First-principles data

rev-vdW-DF2 run on B₆N₅P (space group No. 155) finished: volume = 10.2 Å³/atom
PBE run on trigonal Te (space group P3121) finished: volume = 34.6 Å³/atom [experiment: volume 33.99 Å³/atom (diffraction)]
PET-OMat-S (machine-learned potential) run on Nb₂RuCo₃ (space group No. 194) finished: volume = 13.4 Å³/atom
PBE+D3(BJ) run on Ga₂NP (space group No. 187) finished: volume = 19.6 Å³/atom
AM05 run on SnGe₅Si₂ (space group No. 156), P3m1 site ordering, fraction of unlike pairs = 20% finished: volume = 23.6 Å³/atom
PBEsol run on Hf₂ZrNbN₄ (space group No. 65), [001] axis strained uniaxially by -4.5% finished: volume = 11.0 Å³/atom
r2SCAN run on InGaNAs (space group R3m) finished: volume = 19.1 Å³/atom
SevenNet-l3i5 (machine-learned potential) run on TiIrSi (space group Pnma) finished: volume = 14.7 Å³/atom
PBEsol run on MgCdTe₂ (space group No. 115) finished: volume = 33.7 Å³/atom
PBE run on rock-salt VN (space group Fm-3m) finished: volume = 8.7 Å³/atom [experiment: volume 8.82 Å³/atom (293 K, diffraction)]
PET-OMAD-S (machine-learned potential) run on cubic tricesium antimonide, biaxial ε∥ = +0.8%, (110) plane finished: volume = 46.3 Å³/atom
r2SCAN run on NbW₂C₃ (space group No. 187), P3m1 site ordering, fraction of unlike pairs = 33% finished: volume = 12.4 Å³/atom
LDA run on Sn₆C₅Ge (space group No. 156), at 8 GPa finished: volume = 16.2 Å³/atom
PBEsol run on Li2MnF6 (space group P42/mnm) finished: volume = 10.2 Å³/atom [experiment: Li2MnF6 (P-3m1): volume 10.44 Å³/atom (diffraction)]
PET-OMat-S (machine-learned potential) run on Au₃PdSn₄ (space group No. 10) finished: volume = 23.0 Å³/atom
PBEsol run on Nb₂Ti₆Si₇Ge (space group No. 47), at 4 GPa finished: volume = 14.3 Å³/atom